First-principles data

VPdTe₄, Fe_V in a sheet, 1 out of 6
functional: PBEsol
remark: doubtful
work function: 4.54 eV

molybdenum trioxide in Pnna, N_O (next to 2 Mo), 1 out of 24
functional: r²SCAN0
calculated widest gap near the Fermi level: 2.800 eV
calculated gap between filled and empty levels: 2.800 eV
net spin moment of the cell: 1 μB
largest spin moment on one atom: 0.706 μB
experiment: undoped MoO3 (Pnma): band gap = 2.8 eV (powder, diffuse reflectance)